{"compound": "tetragonal Au1 Br2 Cs3", "space_group": "I4/mmm", "system": "on the lattice of Cs3AuI2", "method": "DSH", "calculated E_g^dir [eV]": 4.736}
{"compound": "post-perovskite MgGeO3", "space_group": "Cmcm", "system": "+2% biaxial strain in the (010) plane, other dimensions held", "lab value": "unstrained MgGeO3 (Pbca): optical gap 5.68 eV (polycrystal, 295 K, diffuse reflectance)", "method": "rMS-RPBEl", "calculated E_g^dir [eV]": 2.586}